{"compound": "rutile MgF2", "space_group": "P42/mnm", "system": "on the r2SCAN structure", "experiment": "band gap = 12.2 eV", "method": "r2SCAN with independent particles and G0W0's gap, where absorption reaches 1 per μm", "computed optical (excitonic) gap [eV]": 12.89}
{"compound": "GaP (gallium phosphide)", "experiment": "smallest direct gap = 2.78 eV (298 K, at zone centre)", "method": "r2SCAN+D4", "computed Eg (direct) [eV]": 2.46}
{"compound": "CrB-type niobium monoboride", "method": "r2SCAN0", "heat of formation [eV per atom]": -0.99}
{"compound": "Fe2P-type Pt2Ge", "method": "DFT (PBEsol)", "heat of formation [eV per atom]": -0.37}
{"compound": "C15 NbCr2", "space_group": "Fd-3m", "method": "DFT (PBE)", "elastic stiffness constant C33 [GPa]": 303, "elastic stiffness constant C44 [GPa]": 69.3, "elastic stiffness constant C66 [GPa]": 69.3}
{"compound": "MgFe2O4 (magnesium ferrite)", "space_group": "Imma", "system": "based on the r²SCAN + U crystal structure", "experiment": "MgFe2O4 (spinel, Fd-3m): ordered moment = 3.89 μB (for Fe, Fe3+ on tetrahedral A site, 14 mol% Mg on A sites, neutron diffraction)", "method": "PBEsol with its own U and V", "spin magnetic moment μS on the iron atom [μ_B]": 3.88}
{"compound": "Rh2TiSn", "space_group": "I4/mmm", "method": "HSE06+D3", "heat of formation [eV per atom]": -1.08}
{"compound": "CaTiSiO5 (calcium titanium silicate)", "space_group": "C2/c", "method": "DFT (PBE)", "elastic stiffness constant C33 [GPa]": 234, "elastic stiffness constant C44 [GPa]": 54.1, "elastic stiffness constant C66 [GPa]": 69.5}
{"compound": "hexagonal Pd2Ge", "method": "r2SCANh", "heat of formation [eV per atom]": -0.59}
{"compound": "AgPd(IO3)3", "space_group": "P-1", "experiment": "volume = 15.61 Å³/atom (173 K, diffraction)", "method": "BEEF-vdW", "average volume per atom [Å³/atom]": 17.6}
{"compound": "spinel Tm2CdS4", "experiment": "band gap = 2.4 eV (spinel)", "method": "r2SCAN+D3", "remark": "4f levels left out", "computed Eg (direct) [eV]": 1.60}
{"compound": "CsGeB3O7", "space_group": "Pna2_1", "experiment": "volume = 13.69 Å³/atom (293 K, diffraction)", "method": "DFT-LDA", "average volume per atom [Å³/atom]": 12.9}
{"compound": "Cu3SbSe3", "space_group": "Pnma", "experiment": "formation enthalpy = -164 kJ/mol (at 298 K, by electromotive force measurements)", "method": "r2SCAN+D4", "heat of formation [eV per atom]": -0.17}
{"compound": "R-phase bismuth ferrite", "experiment": "bulk modulus = 100 GPa (powder, synchrotron XRD in a diamond anvil cell at room temperature)", "method": "revTPSS", "bulk modulus [GPa]": 118}
{"compound": "langbeinite-type thallium cadmium sulfate", "experiment": "a = 10.374 Å (diffraction)", "method": "rVV10", "a-axis length [Å]": 10.397}
{"compound": "Tl-2212 (Tl-2212)", "experiment": "a = 3.85 Å", "method": "BLYP", "a-axis length [Å]": 3.938, "c-axis length [Å]": 30.839}
{"compound": "BaB6 (barium hexaboride)", "space_group": "Pm-3m", "experiment": "volume = 11.11 Å³/atom (diffraction)", "method": "optB86b-vdW", "average volume per atom [Å³/atom]": 11.0}
{"compound": "Be3Al2Si6O18", "space_group": "P6/mcc", "method": "r2SCAN meta-GGA", "electronic contribution to the dielectric constant": 2.41}
{"compound": "Cs2CdSn3Se8", "space_group": "P2_12_12_1", "system": "geometry from r2SCAN plus rVV10 nonlocal correlation", "experiment": "band gap = 2.16 eV (orthorhombic)", "method": "G0W0 from HSE06", "computed Eg (direct) [eV]": 2.64}
{"compound": "cerussite (lead carbonate)", "experiment": "formation enthalpy = -699.2 kJ/mol (cerussite, 298.15 K)", "method": "HSE06+D3", "remark": "D3 may have made this false", "heat of formation [eV per atom]": -1.42}
{"compound": "ilmenite magnesium titanate", "experiment": "static permittivity = 16 (ceramic, at 1 MHz)", "method": "r2SCANh", "ε(0)": 17.4}
{"compound": "green phase BaSm2CuO5", "experiment": "volume = 14.42 Å³/atom (diffraction)", "method": "PBE0", "average volume per atom [Å³/atom]": 14.4}
{"compound": "ScAg2", "space_group": "I4/mmm", "method": "DFT-LDA", "average volume per atom [Å³/atom]": 17.3}
{"compound": "LaV2Al20", "space_group": "Fd-3m", "method": "r2SCAN+rVV10", "magnetic moment [μ_B/atom]": 0.00}